Calculated properties

| compound | space group | case | theory | remark | result | experimental value |
|---|---|---|---|---|---|---|
| Ti2WAl9 | P4/mmm | point defect Ga_Al (site 3 of 4), 1/18 substitution | PBEsol | - | density of states within about 0.4 eV of the Fermi energy 0.591 states/eV per atom | - |
| Ti2Ni2GeSi | P2_1/m | - | PBE | - | a 6.213 Å; b 3.705 Å; unit-cell parameter c 7.109 Å; density 6.370 g cm⁻³; average nearest-neighbor distance ⟨d_NN⟩ 2.423 Å; conventional-cell β 90.53 deg | - |
| Ni12AlGeSi2 | I4/mmm | - | WC | doubtful: it includes the strain energy of another functional's geometry | formation enthalpy -0.4 eV atom⁻¹ | - |
| η-AuSn4 | Ccce | (001) facet, 13.0 Å thick layer | r²SCAN | doubtful | density of states within about 0.2 eV of the Fermi energy 0.408 states/eV per atom | - |
| Hg4SeS3 | Pmm2 | - | LDA | - | atomic volume 26 Å^3/atom | - |
| LuN | Fm-3m | - | rSCAN | - | atomic volume 13 Å^3/atom | volume 13.53 Å³/atom (diffraction) |
| B-type Sc2O3 | C2/m | neutral O vacancy (site 1 of 5), 45-atom cell | PBE | - | avg. 1NN radial relaxation around the defect (+ outward, − inward) 0.008 Å; greatest distance moved by any host atom 0.074 Å | - |
| cassiterite (tin dioxide) | - | (100) facet, 7.2 Å thick layer | HSE06@PBE | - | ionization potential (IP) 9.2 eV | SnO2 (P42/mnm): ionisation energy 7.9 eV (valence band maximum relative to vacuum) |
| Cd2SeTe | P3m1 | - | GLLB-SC | - | calculated minimum direct energy gap 0.840 eV | - |
| CsMoFeP2 | I-4m2 | (100) facet, 5.9 Å thick layer | PBE | - | average nearest-neighbor distance ⟨d_NN⟩ 2.553 Å; vertical distance between the film's topmost and bottommost nuclei 4.524 Å; minimum distance between any two atoms 2.226 Å | - |
| Sb4Se3Te3 | P-1 | neutral point defect Se_Te (6-fold site), 30-atom simulation cell, with respect to the elemental phases | SCAN | doubtful: it includes the strain energy of another functional's geometry | defect formation energy -0.3 eV | - |
| ZrBe | C2/m | - | PBE | - | average distance from Be to its 12 nearest neighbors 2.881 Å; average distance from Zr to its 12 nearest neighbors 2.930 Å | - |
| AlGaAs2 | Cm | - | GFN1-xTB (tight binding) | - | atomic volume 23 Å^3/atom | - |
| GaInAsSb | P3m1 | (11-20) surface, 4.4 Å film | PBEsol | - | ionization potential (IP) 5.1 eV | - |
| Y2ScGaAl2N6 | C2 | - | PBEsol | - | hole conductivity effective mass (directional harmonic mean) 0.412 m₀ | - |
| TiMoC | P3m1 | (11-20) surface, 7.5 Å film | LDA | doubtful: it includes the strain energy of another functional's geometry | surface formation energy 3.5 J/m^2 | - |
| elpasolite K2LiAlF6 | - | - | PBE | - | a 7.976 Å; density 2.960 g cm⁻³; average nearest-neighbor distance ⟨d_NN⟩ 2.071 Å; average distance from K to its 12 nearest neighbors 2.824 Å | a = 7.842 Å (diffraction); K2LiAlF6 (high-temperature form, P3m1): density 2.998 g/cm³ (single crystal, X-ray density, X-ray diffraction) |
| βII-lithium orthovanadate | - | neutral point defect Cu_i, 32 atoms per supercell | r²SCAN | - | calculated widest band gap in the vicinity of the Fermi level 1.846 eV; calculated occupied-unoccupied gap 0.000 eV | undoped Li3VO4 (Pmn21): optical gap 3.87 eV (single crystal, UV-visible transmission edge) |
| Ga2S2Te | I4_1md | neutral point defect Ga_i, 30 atoms per supercell | PBEsol | - | greatest distance moved by any host atom 0.703 Å | - |
| Mo2Se3Te | Pmn2_1 | neutral point defect Se_i, 24-atom simulation cell, with respect to the elemental phases | PBE+D3(BJ) | doubtful: the cells may differ in a second way, such as a distortion that only some of them made, so their differences needn't come from the stated change | defect formation energy 2.8 eV | - |
| Ta3SbO10 | Pm | W substituting for Ta (site 3 of 3), 1 in 6 | r2SCAN0 | - | calculated widest band gap in the vicinity of the Fermi level 2.368 eV; calculated occupied-unoccupied gap 0.000 eV | - |
| ZnSnF6 (zinc hexafluorostannate) | Pm | point defect Hf_Sn, 1/4 substitution | HSE06@PBE | - | calculated widest band gap in the vicinity of the Fermi level 4.291 eV; calculated occupied-unoccupied gap 4.291 eV | - |
| In3As2Sb | I-4m2 | (100) facet, 8.9 Å thick layer | PW91 | doubtful: it includes the strain energy of another functional's geometry | surface formation energy 0.4 J/m^2 | - |
| rhombohedral BaTiO3 | R3m | neutral Ti vacancy, 35-atom cell, from the pure elements | MACE-MPA-0 (machine-learned potential) | - | defect formation energy 13.1 eV | - |